{"compound": "MgSnO2", "space_group": "P3m1", "method": "LDA", "density of electronic states g(E) within roughly 0.4 eV on either side of the Fermi level [states/eV per atom]": 0.115}
{"compound": "ZnSiO₃", "space_group": "R3c", "measured": "ZnSiO3 (ilmenite, R-3): density = 5.253 g/cm³ (X-ray density, powder X-ray diffraction)", "method": "PBEsol", "theoretical density [g/cm3]": 5.567, "mean nearest-neighbour distance [Å]": 1.823, "lattice parameter a [Å]": 4.858, "unit cell dimension c [Å]": 12.39, "mean Si-site bond distance (CN = 6) [Å]": 1.809}
{"compound": "Mg₆ZnS₇", "space_group": "R3̄m", "method": "PBEsol", "volume [Å³ per atom]": 17}
{"compound": "TcN", "space_group": "P63/mmc", "method": "r2SCAN+rVV10", "volume [Å³ per atom]": 10}
{"compound": "Ag₄PdNiSn₂", "space_group": "P4̄m2", "method": "PET-OMat-S (machine-learned potential)", "remark": "doubtful: it relaxed to a cell whose proportions differ from the given one's by over 8%", "formation energy per atom [eV per atom]": -0.1}
{"compound": "RbLiF₂", "space_group": "C2/c", "method": "PBE", "calculated minimum direct band gap [eV]": 6.542}
{"compound": "monoclinic InSe", "method": "PET-OMat-S (machine-learned potential)", "remark": "doubtful: it includes the strain energy of another functional's geometry", "relative energy E_rel (reference: R3m structure) [meV atom⁻¹]": 45.14}
{"compound": "Ni₃Pd", "space_group": "Fm3̄m", "system": "pressure: 4 GPa", "measured": "Ni0.75Pd0.25 (alloy, Fm-3m) at ambient pressure: saturation moment per atom = 0.59 μB", "method": "LDA", "magnetic moment per atom [μB per atom]": 0.4}